Computed values

Crystal, Space group, Case, Theory, Remark, Result, observed
gaseous BaI2, -, -, PBE0-D3(BJ), -, "dipole moment 6.61 D; HOMO energy, E_HOMO -6.83 eV; computed frontier orbital energy gap 4.75 eV; ZPVE 1.9 kJ mol⁻¹; absolute entropy at 298 K (standard state) 351 J/(mol K); strongest infrared absorption peak, harmonic wavenumber 167 cm^-1", -
SrMg2Pd, No. 63, "r2SCAN structure, axes a < c < b", r2SCAN + Boltzmann transport with a constant relaxation time, this method missed its lab check on Hall coefficients for a constant mean free path; a component's sign depends on the scattering that is assumed; so anisotropic that a polycrystal's value can lie far from the mean, "ordinary low-field Hall coefficient RH for B ∥ a at 295 K (negative for electrons) -1.69 ×10⁻¹⁰ m³/C; ordinary Hall effect (OHE) coefficient in a weak b-axis magnetic field at 295 K (negative for electrons) 0.680 ×10⁻¹⁰ m³/C; ordinary Hall coefficient R0 in the low-field limit (T = 295 K, H ∥ c, negative for electrons) 1.00 ×10⁻¹⁰ m³/C; 295 K ordinary Hall coeff. (low field, avg. over directions, − for electrons, + for holes) -0.004 ×10⁻¹⁰ m³/C", -
the product complex of the gas-phase protolysis Pt(acac)2 + HCl → Pt(acac)Cl + Hacac, -, "singlet; Hacac: acetylacetone (enol), acac: acetylacetonate", PW6B95-D3(BJ)//ωB97X-D3(BJ), not checked against measurements, relative enthalpy at 298 K (vs. separated reactants) -50.3 kJ mol⁻¹, -
4H-SiC (P63mc) with B on 2.08% of the C sites (1.0×10²¹ cm⁻³), -, "periodic array of neutral dopants, site beside 4 Si (quasi-cubic), at the undoped r2SCAN lattice, site symmetry 3m, no spin-orbit coupling", HSE06 on r2SCAN geometries, "not checked against measurements; another form is close in energy, and other methods may prefer it; its carriers are neither clearly free nor bound; the valence band edge is ill-defined", computed ⟨E⟩ − Ev of the minority-spin impurity band in the bandgap 0.19 eV; computed minimum energy E_min of the impurity-derived minority-spin gap states (vs. VBM) 0.03 eV; computed energy above Ev of the top of the minority-spin impurity band in the band gap 0.40 eV; filling fraction of the minority-spin dopant-induced band in the bandgap 50 %; projection of the spin-down (minority) in-gap impurity band onto the B atom 19 %; combined contribution of the sites adjacent to the B dopant to the spin-minority defect band in the gap 18 %, -
amorphous WO3 with 4.1 OH per nm² (a model of tungsten's native oxide), -, "MoO2Cl2 adsorbed on a full inhibitor layer of acetic acid (bound by AcOH + OH* → C2H3O2* + H2O; 3.4 per nm²), less one molecule per cell,, 1.46 nm² cell", transition-state theory on HSE06-D3(BJ)//r2SCAN+rVV10, not checked against measurements; one patch of a glass that a learned potential made; with estimated vibrations, kB T² d ln k_des/dT for molecular desorption at 400 °C 0.97 eV; log10 of the rate constant for non-dissociative desorption in s⁻¹ at 250 °C 8.1; log10 of the rate constant for non-dissociative desorption in s⁻¹ at 400 °C 10.2; log10 of the rate constant for non-dissociative desorption in s⁻¹ at 550 °C 11.5, -
interstitial Au in a-Si:H with 10 at.% H, -, "charge -1, mean over cells' lowest sites", r2SCAN, a learned potential made the glass, total spin magnetic moment 0 Bohr magnetons, -
a-In–Ga–Zn–O with cation ratio In:Ga:Zn = 4:2:3, -, "O atom (neighbours Ga at 1.85 Å (which has 4 O), Ga at 1.86 Å (4 O), In at 2.19 Å (6 O)), defect-free, quenched sample 5", LAK ΔSCF on r2SCAN geometries, not checked against measurements; a learned potential made the glass, "O 1s chemical shift in binding energy, referenced to the average of all O sites in the defect-free film 0.11 eV", -
tungsten, No. 229, "vacancy-trapped phosphorus, vacancies in equilibrium, under 1 bar each of PH3 and H2, if no compound forms", r2SCAN, not checked against measurements, log10 of the phosphorus solubility (atoms per host atom) at 100 °C -16.8; log10 of the phosphorus solubility (atoms per host atom) at 400 °C -8.5; log10 of the phosphorus solubility (atoms per host atom) at 800 °C -4.5, -
tetragonal Mo5Si3, I4/mcm, -, rev-vdW-DF2, -, cell volume per atom 14 Å³/atom, volume = 14.17 Å³/atom (diffraction)
unsupported 6-cation-layer Hf0.5Zr0.5O2 (001) slab cleaved from the monoclinic P21/c phase, -, "Hf and Zr in alternate planes, with 2 × (O added as a peroxide) on each face per 27 Å² cell", HSE06 on r2SCAN+rVV10 geometries, this method missed its lab check; the k-mesh can miss a band edge, ionisation potential from the bulk valence band maximum at the higher-vacuum-level face 9.66 eV; ionisation energy from the bulk band edge (face with the lower vacuum level) 9.63 eV, -
amorphous Ga2O3, -, "Ga atom (bonded to 4 O; 2.76 Å from the defect) at an O vacancy holding two H (charge +2; as one H on metal and a hydroxyl; the missing O was bonded to 3 Ga; nearest metals Ga at 1.8 Å, Ga at 1.9 Å, Ga at 2.2 Å, Ga at 2.8 Å and Ga at 2.9 Å)", r2SCAN, "such values missed their lab check; a learned potential made the glass; the sign means little, as η is near 1", ⁷¹Ga quadrupolar coupling constant C_Q 22.4 MHz; ηQ 0.90, -
InGaZnO4 in the amorphous phase, -, "O atom (bonded to 2 In and 2 Ga; 2.88 Å from the defect) at interstitial H (charge -1; as a hydroxyl; nearest metals In at 2.6 Å, Zn at 2.6 Å, Ga at 2.7 Å, In at 2.7 Å and In at 2.7 Å)", r2SCAN, "not checked against measurements; a learned potential made the glass; metals trap two of the electrons, and in HSE06 such forms are almost never as stable as charge +1; without the cell's charged background, about 0.2 eV higher per unit of positive charge; with the core hole its sign may differ", "O 1s binding energy shift without final-state effects, relative to the O average in the defect-free film -0.41 eV; initial-state O 1s core-level binding energy shift relative to the same atom in the defect-free structure -0.05 eV", -
gaseous Sr(allyl), -, name: (allyl)strontium, ωB97M-V//ωB97X-D3(BJ), -, cation relaxation energy (E_relaxed − E_neutral geometry) -0.07 eV; energy change on structural relaxation of the anion after vertical electron attachment -0.08 eV, -
"Ge(100)-p(2×2) (bare surface, buckled dimers)", -, "reaction Ge2H6 → GeH2(GeH3)* + H*, 1.28 nm² cell", HSE06-D3(BJ)//r2SCAN+rVV10, r2SCAN+rVV10 missed its lab check on barriers; a lower path may exist, activation energy Ea referenced to the adsorbed state 0.63 eV; TS energy relative to separated reactants -0.17 eV, -
"SOCl2/NiSi(010), clean surface, Pnma setting (b shortest)", -, "coverage 0.89 per nm², reacted: split into SO (on Ni and Si) and 2 × Cl (on Si), 2 S-Cl bonds opened", r2SCAN+rVV10, "not checked against measurements; the thin slab distorts; the surface is metastable, as it has a lower form; other products may be lower", E_ads for reactive adsorption from the gas phase (negative if exothermic) -6.52 eV, -
skutterudite LaPt4Ge12, -, r2SCAN structure, LAK, -, ρ₀λ product (constant mean free path approximation) 17.2 ×10⁻¹⁶ Ω m², -
adsorbate-free Co(0001), -, "C atom (in C7H10Pt; bonded to 3 H and C) of reacted Pt(MeCp)Me3 (split into C7H10Pt (on Co) and 2 × CH3 (on Co)), coverage 1.19 per nm²", r2SCAN ΔSCF on r2SCAN+rVV10 geometries, "not checked against measurements; other products may be lower; the hole is probably overscreened in this small cell; a charge-transfer final state, so the main line may lie higher", "core-level C 1s binding-energy shift (relative to C bonded to 3 H and C in gaseous Pt(MeCp)Me3, after adding the adsorbate-free surface's work function) -0.62 eV; final-state (screening) part of the C 1s shift (relative to C bonded to 3 H and C in gaseous Pt(MeCp)Me3, after adding the adsorbate-free surface's work function) -1.66 eV", -
MeCp adsorbed on Ir(111) precovered with 5.6 CO per nm², -, 1.61 nm² cell, optB88-vdW//rev-vdW-DF2, the same calculation in rev-vdW-DF2 missed its lab check on clean surfaces; the clean surface's cell may differ in width, coverage-induced change in adsorption energy from the clean surface (positive if weaker) 0.29 eV, -
the aqueous cleavage of the Si-C bond of Si(OH)3-CH3 (a cluster model of a low-k organosilicate) by water, -, "3 further explicit waters, in pure water, a second alternative to the lowest path found, dissociative path", PBE0-D3(BJ)/SMD//B3LYP-D4, this method missed its lab check, "free energy of activation ΔG_act (25 °C, max. rise from reactants or any prior minimum) 194.3 kJ mol⁻¹", -
B20 AuBe, -, r2SCAN structure, r2SCAN + spin-orbit coupling, -, ⟨vF⟩ 7.29 ×10⁵ m/s, -
carbon, No. 227, Ru_i center, r2SCAN with HSE06 band edges, a lower state may be missing; not converged with the cell's size; less sure for a partly filled d or f shell; the host's gap may be too narrow, transition level ε(0/+1) measured from the VBM 2.45 eV; transition level ε(0/+1) measured down from the CBM 2.84 eV; transition level ε(-1/0) measured from the VBM 3.77 eV; transition level ε(-1/0) measured down from the CBM 1.53 eV, -
polar Pca2₁ phase of ZrO2 with 6.25 cat.% Si, -, "(001) film at -2% biaxial strain, one quasi-random Zr30Si2O64 cell, single domain, axis 1 the long one and 3 along the polarization as counted from fluorite", r2SCAN+rVV10, not checked against measurements, elastic stiffness constant C44 75 GPa; elastic stiffness constant C55 54 GPa; elastic stiffness constant C66 106 GPa, -
Mo, Im-3m, "step along [1-11] on the (110) surface, unreconstructed, one layer high, from the vicinal (5 4 -1) surface with terraces 11.5 Å wide, mean over the Mo atoms with 10 neighbours within 3.25 Å", PBEsol, -, "displacement u⊥ from the bulk lattice site (normal to the vicinal plane, positive outwards) -0.09 angstrom; average relative bond-length change Δd/d_bulk -1.4 %; occupied d-band center relative to the Fermi level -2.35 eV", -
4H-silicon carbide, -, "(Ti_Si + V_C) complex, 4H polytype, charge +1, spin 1/2, on the hexagonal site of C and the quasi-cubic site of Si, about Cs symmetry, nucleus: Si with 3 C at 1.86 to 1.87 Å, 2.82 Å from the atom with the most spin", DD-PBE0 on HSE06 geometries, -, atomic spin population (Voronoi partitioning) 0.171 electrons, -